First-principles data

HSE06 predicts that FrPbAt3 (space group R-3c) (remark: without spin-orbit coupling) has a computed bandgap energy of 1.69 eV.
r²SCAN with the coupling to phonons gives Nb5C4N (space group C2/m) an electronic specific heat coefficient γ calculated with r2SCAN of 19.40 mJ/(mol K²).
the Bethe-Salpeter equation (on r²SCAN's bands) gives Rb12Th6Se19 (space group P1) a S1 exciton binding energy (BSE) of 1.060 eV, an E(S1) − E(T1) of 314.2 meV, an energy difference ΔE between the first non-dark singlet state and the lowest singlet state of 291 meV and an energy of the first bright exciton relative to the lowest singlet exciton of 727 meV.
r2SCAN predicts that LuCu6Ta7O22 (space group R-3) has a mean atomic volume of 11.9 Å³ per atom.
r²SCAN+U predicts that YTiO3 (space group Cc) has a shear modulus μ of 73 GPa and an E of 188 GPa.
r²SCAN+DMFT at 600 K with no U on the anions and a fixed double counting gives Mn3Fe3Ge2Te2 (space group C2/m) (double counting: fixed, bands: r2scan, kelvin: 600, wavelength: 5000) an energy gap of the paramagnetic phase in the DMFT optical-response calculation of 0.0 eV, a R(5000 nm) from DMFT of 77 %, an α_DMFT(λ = 5000 nm) of 19.2 per μm, a ratio of DMFT to DFT optical spectral weight up to 0.5 eV of 61 %, a solar-weighted absorptance of a smooth, flat surface from dynamical mean-field theory of 50 % and a visible light transmittance of a 10 nm metal film (DMFT) of 35 %.
the Boltzmann equation for a metal (on r²SCAN's electron-phonon coupling, with PBEsol's spin-orbit correction) predicts that OsIr3Al4 (space group Im-3m) (spin-orbit: if heavy) has a ρph(300 K) from r2SCAN with any SOC correction of 2.34 μΩ-cm, a r2SCAN electron-phonon resistivity at 300 K in the lowest-resistivity direction, including any SOC correction of 2.34 μΩ-cm, a ρ_max/ρ_min over directions (r2SCAN, SOC-corrected where applicable) of 1.00, an electron MFP at 300 K (r²SCAN, incl. SOC correction if any) of 76.3 nm, a Drude relaxation time at 300 K (r2SCAN, with any spin-orbit correction) of 69.5 fs and a 300 K resistivity of 8-nm-wide square nanowires from r2SCAN, corrected for spin-orbit interaction where applicable of 21.6 μΩ-cm.
Boltzmann equation in the hybrid HSE06 predicts that LiCaN (space group P2_1/c) (temperature: 300) has a HSE06 lattice thermal conductivity κ_lat at 300 K, averaged over x, y and z of 2.21 W/(m·K), a smallest principal value of the HSE06 BTE lattice thermal conductivity tensor at 300 K of 1.80 W/(m·K), a κL,max/κL,min at 300 K (HSE06, BTE) of 1.53, a mean relative phonon linewidth at 300 K (BTE, HSE06) of 3.60 % and a proportion of lattice thermal conductivity due to interband phonon tunnelling at 300 K (Boltzmann transport, HSE06) of 31.51 %.
r²SCANh predicts that KRhTe2 (space group R-3m) has an enthalpy of formation of -0.81 eV per atom.
HSE06 gives MgBe2N2 (space group P-3m1) a magnetic moment of 0.00 μ_B/atom.
Boltzmann equation in PET-MAD, on a structure that the potential relaxed and DFT didn't gives GeO2 (space group C2/c) (temperature: 300) a direction-averaged lattice thermal conductivity at 300 K from the phonon BTE with a machine-learning interatomic potential of 4.71 W/(m·K), a MLIP-BTE lattice thermal conductivity κL in the best-conducting direction at 300 K of 6.67 W/(m·K), a lowest directional lattice thermal conductivity at 300 K from the Boltzmann transport equation with a machine-learning interatomic potential of 3.24 W/(m·K), a κL,max/κL,min at 300 K (MLIP, BTE) of 2.06, a κL,avg (300 K, isotopically pure, BTE, MLIP) of 4.75 W/(m·K) and an average phonon broadening relative to mode frequency at 300 K from the BTE with a machine-learning force field of 1.94 %. Experimentally, GeO2 (P42/mnm) has a thermal conductivity of 52.9 W/(m K) (film, 1100 nm, along c, 300 K, time-domain thermoreflectance).
r2SCAN predicts that CoZn (space group P4/mmm) has a ρ of 8.55 g/cm³, a signed distance to the hull of all other phases (positive above) of 63 meV/atom, a cohesion energy of 3.09 eV per atom and a density of states at the Fermi energy of 0.35 per eV per atom.
r2SCAN predicts that BeAl2O4 (space group Fd-3m) has a shear modulus μ of 167 GPa and an E of 402 GPa. In experiments on BeAl2O4 (chrysoberyl), the shear modulus is 160 GPa (single crystal, 298 K, isotropic aggregate value). In experiments on BeAl2O4 (Pnma), the Young's modulus is 446 GPa.
r2SCAN gives ReN3 (space group Pmmn) a computed bandgap energy of 0.00 eV.
r2SCAN predicts that KB3Se5 (space group P2_12_12) has a magnetic moment of 0.00 μ_B/atom.
HSE06 predicts that NaCaSnBrCl4 (space group Cm) has a computed minimum direct band gap of 2.73 eV and a computed Eg (with SOC) of 2.64 eV.
r2SCAN predicts that LiYMgF6 (space group P312) has a magnetic moment of 0.00 μ_B/atom.
r2SCAN predicts that V2WRe (space group Fm-3m) has a mean atomic volume of 14.1 Å³ per atom.
r2SCAN predicts that the (01-15) surface of Mg4O (space group R-3m) has a work function φ of 3.42 eV.
r²SCAN with the gap of HSE06, with independent particles gives NiSc2RuTe2 (space group I-42d) an extinction coefficient κ of the film at a wavelength of 365 nm of 2.19 and a n (film, λ = 365 nm) of 3.69.
r²SCAN+rVV10 gives Cu3Au3Ta2Te8 (space group R3m) an enthalpy of formation of -0.24 eV per atom.
G0W0 from r²SCAN predicts that Hf2CO (space group P4/mmm) has a G0W0 quasiparticle lifetime of electrons 2 eV above the Fermi level of 6.6 fs, an electron IMFP at 2 eV (G0W0) of 4.6 nm, an electron IMFP at 5 eV (G0W0) of 0.8 nm, a τh at 2 eV (G₀W₀) of 7.2 fs and an inelastic scattering length of holes at 2 eV in the G0W0 approximation of 5.1 nm.
r²SCAN+U predicts that Cu3Co2GaO6 (space group P6_3/mcm) has a mean atomic volume of 10.2 Å³ per atom.
r²SCAN+rVV10 gives La3YSb4Te4 (space group Cm) a mean atomic volume of 30.4 Å³ per atom.